DFT results

At the DFT-PBE level, Au2 Cd1 Li1 Pd4 (space group #47) shows a calculated band gap of 0.00 eV.

According to PET-OMat-S (machine-learned potential), Si5C4Ge (space group R3m) (at 2.5 GPa) has a volume of 12.4 Å³/atom.

At the DFT-PBE level, Ge1 Si1 W1 (space group #99) shows a density of states within about 0.4 eV of the Fermi level of 0.190 states/eV per atom.

At the PBE0@PBE level, ordered Si0.5Sn0.5 (space group #15) shows a calculated band gap of 1.28 eV.

According to DFT-PBEsol, Al2 B6 Cu1 (space group #12) has a volume of 8.4 Å³/atom.

According to DFT-PBEsol, Al2 Ba1 In2 (space group #44) has a volume of 26.0 Å³/atom.

According to DFT-PBE, GaAlSb2 (space group Cm) has a formation energy of 0.05 eV/atom.

At the PET-OMat-S (machine-learned potential) level, B2 Co1 Ni1 (space group #119) shows a bulk modulus of 274 GPa.

At the DFT-PBE level, Hf3 Si1 Zr4 (space group #25) shows a formation energy of -0.09 eV/atom.

At the DFT-PBE level, Al1 As3 Ga2 (space group #156) (-0.8% isotropic strain within the (10-10) plane) shows a volume of 23.6 Å³/atom.

At the RPBE level, Li8Se3O (space group Pm-3m) (on the lattice of Li8S3O) (remark: doubtful) shows a hole mass (harmonic mean over directions) of 0.843 m_e.

At the PET-OMAD-S (machine-learned potential) level, A15 Nb3Pt (space group Pm-3n) (-1.5% biaxial strain in the (111) plane) shows a volume of 16.7 Å³/atom. When unstrained Nb3Pt (Pm-3n) is measured, the volume is 17.13 Å³/atom (diffraction).

At the DFT (r2SCAN) level, Cd6 S3 Se2 Te1 (space group #8) ((001) biaxial strain, ε_∥ = +1%, ε_⊥ = 0) shows an energy relative to the unstrained cell of 1.949 meV/atom and a mean in-plane stress, positive in tension of 1.107 GPa.

At the DFT-PBEsol level, Al1 Nb1 O6 Ti1 (space group #102) (uniaxial [110] strain of +2%) shows a volume of 10.4 Å³/atom.

At the DFT-PBEsol level, NaCl-type ScS (+1% isotropic strain within the (001) plane) shows a density of states within about 0.2 eV of the Fermi level of 0.520 states/eV per atom, a mean Fermi velocity of 7.328 10⁵ m/s, an energy relative to the unstrained cell of 2.726 meV/atom and a mean in-plane stress, positive in tension of 2.678 GPa.

At the DFT-PBE level, Mo1 O6 Re1 (space group #99) shows a volume of 13.8 Å³/atom.

At the DFT (LDA) level, Be1 Hg1 Te4 Zn2 (space group #5) (+2.4% isotropic strain within the (001) plane) shows a hole mass (harmonic mean over directions) of 0.152 m_e.

At the DFT-PBE level, a free-standing 2D crystal of Br1 O1 V1 (uniaxial Δa/a_0 = +2%, with a the shortest lattice vector) shows a transverse strain in the plane of -0.722 %.

At the DFT-PBE level, ordered Mg0.25Zn0.75O (space group #38) shows a lattice constant a of 3.277 Å, a lattice constant b of 6.537 Å, a lattice constant c of 9.208 Å, a density of 4.788 g/cm³ and a mean distance to the nearest neighbour of 1.994 Å.

At the PET-OMAD-S (machine-learned potential) level, rock-salt TaC (at 5 gigapascals) shows a volume of 10.8 Å³/atom. In experiments on TaC (Fm-3m) at ambient pressure, the volume is 11.04 Å³/atom (diffraction).

At the HSE06@PBE level, a free-standing 2D crystal of Ga1 Se1 shows an electron affinity of 3.67 eV.

At the rigid-ion Morse (force field) level, BaSrTi2O6 (space group P4/mmm) (-1.5% biaxial strain in the (001) plane) shows an energy relative to the unstrained cell of 4.239 meV/atom and a mean in-plane stress, positive in tension of -3.719 GPa.

At the HSE06@PBE level, ordered SnS1.5Se0.5 (space group #26) (uniaxial [010] strain of -1.2%) (remark: doubtful: the k-points may have missed a band edge, or a crossing of bands) shows a calculated band gap of 1.46 eV.

According to DFT-PBEsol, C1 Hf1 (space group #186) has a formation energy of -0.32 eV/atom. When C1 Hf1 (Fm-3m) is measured, the formation enthalpy is -230.1 kJ/mol, or -1.192 eV/atom (298 K).